AlGaO₃(100) surface (Pmn2₁), 7.7 Å thick; PBE+D3(BJ) (remark: doubtful: the cells may differ in a second way, such as a distortion that only some of them made, so their differences needn't come from the stated change); calculated energy gap: 2.5 eV; vs expt.: AlGaO3 (alloy, R-3c): band gap = 6.45 eV (film, XPS energy-loss onset)
Ge₂As₂Te₅ (P3̄m1), neutral tellurium monovacancy (next to 3 As), supercell of 36 atoms; PBE+rVV10L (remark: doubtful: the moment doesn't fit the electron count, so bands are partly filled on this k-mesh); net spin magnetic moment per cell: 1.49 Bohr magnetons; maximum site-projected spin moment: 0.132 Bohr magnetons
GaBAsSb (R3m); HSE06@PBE; calculated minimum vertical band gap: 1.516 eV
Zr₃HfZn₄O₁₂ (R3); SevenNet-l3i5 (machine-learned potential); speed of sound (shear waves, polycrystal): 3.150 km/s; Debye temperature from elastic constants: 456.9 K
wurtzite CdO (P63mc), (11-20) surface, 3.6 Å film; r2SCAN; γ_surf: 0.7 J/m^2; vs expt.: CdO (Fm-3m): mean surface energy = 0.5 J/m² (rough surface enthalpy from heat of dissolution of powder, heat of solution calorimetry)
InSbSTe2 (R3m), sheet, 3 layers; PBEsol+D3 (remark: doubtful); E_vac − E_VBM: 5.2 eV
LuY₃O₃S₃ (Pm); MACE-MPA-0 (machine-learned potential); volume: 19 Å3/atom
rock-salt MgS (Fm-3m); HSE03; calculated widest gap in the density of states around EF: 3.576 eV; calculated energy gap between occupied and unoccupied states: 3.576 eV
TaS2 (R-3m), sheet, 4 layers; RPBE; density of states N(E) averaged over approximately EF ± 0.2 eV: 0.479 states/eV per atom
NiFeYSi₂ (I4̄m2); PBE (remark: doubtful: it includes the strain energy of another functional's geometry); E_form: -0.8 eV per atom
Ti2GeSi3 (C2), (100) surface, 8.4 Å film; PET-OMat-S (machine-learned potential); γ_surf: 1.6 J/m^2
HfZrCN (P3m1), neutral N vacancy, 36-atom cell, from the pure elements; MACE-MPA-0 (machine-learned potential); formation energy: 3.0 eV